Computed values

| compound | symmetry | case | method | remark | result | experiment |
|---|---|---|---|---|---|---|
| PdNiSn | P4/nmm | - | DFT (r2SCAN) | - | volume 16.0 Å³/atom | - |
| Rb3ReO4 | Imm2 | +1.2% uniaxial strain along [001] | DFT (r2SCAN) | - | theoretical smallest direct gap 2.179 eV | - |
| Ba₃AsClBr₂ | P4/mmm | with the lattice vectors of Sr₃AsClBr₂ | DFT (r2SCAN) | - | bulk modulus 57 GPa | - |
| TiFeNiGa | F-43m | - | DFT-PBEsol | not the ground state | volume 12.1 Å³/atom | - |
| MoTaS₄ | P-6m2 | -1.5% [0001] uniaxial strain | LDA (VWN) | - | theoretical band gap 0.00 eV | - |
| Nb₃Al₂Mo₄ | P-3m1 | -3% [1-100] uniaxial strain | hybrid DFT (HSE06) | - | energy relative to the unstrained cell 7.836 meV/atom; uniaxial stress, positive in tension -5.736 GPa | - |
| Ac₂SiI₂ | P-3m1 | - | TASK | - | electron effective mass 0.44 m_e | - |
| Sr₅O₄Se | C2/m | - | DFT-PBEsol | - | theoretical smallest direct gap 1.956 eV | - |
| Sc₅PdSi₄ | P4/mmm | - | HSE12+SOC | doubtful: the cell's symmetry or starting geometry may have kept it from a lower structure | density of states within about 0.2 eV of the Fermi level 0.557 states/eV per atom | - |
| C₁₀H₁₂O₈ | P-1 | at 1.5 GPa | HSE06+D3(BJ) | - | volume 8.8 Å³/atom | C10H12O8 (P-1) at ambient pressure: volume 9.75 Å³/atom (110 K, diffraction) |
| MgTaO₃ | Cmcm | - | SevenNet-0 (machine-learned potential) | - | lowest optical phonon at the zone centre (negative if imaginary) -81.68 cm⁻¹ | - |
| PtNi7 | P-6m2 | - | OFR2 | - | density of states within about 0.2 eV of the Fermi level 1.813 states/eV per atom; spin polarisation near the Fermi level -79.89 %; largest spin moment on one atom 0.717 μB | - |